Computed values

crystal	symmetry	functional	atomic volume [A^3/atom]	lab value
triclinic Ag18Bi5RhSe18	P1, No. 1	r2SCAN+rVV10	23.0	-
cubic KPb15Se16	Im-3m, No. 229	r2SCAN+rVV10	28.9	-
triclinic LaSeS5	P1, No. 1	r2SCAN+rVV10	25.7	-
trigonal Sb2S	P-3m1, No. 164	r2SCAN+D4	27.6	-
monoclinic La3Ru2Ge4	C2/m, No. 12	r2SCAN+rVV10	22.1	-
orthorhombic BiOS	Cmce, No. 64	optB86b-vdW	18.4	-
monoclinic Pb3GeO5	P21, No. 4	DFT-HSE06	17.9	volume 16.69 Å³/atom (diffraction)
DyBiSe3	Pnma	r2SCAN+rVV10	26.1	-